Ca$_2$ZnAs$_2$ in No. 139; PBE+D3(BJ); volume: 27.3 Å³/atom
rhombohedral LaAlO$_3$ in No. 167, at 3 GPa; PBE+D3; volume: 10.8 Å³/atom; vs expt.: LaAlO3 (R-3c) at ambient pressure: volume = 10.85 Å³/atom (diffraction)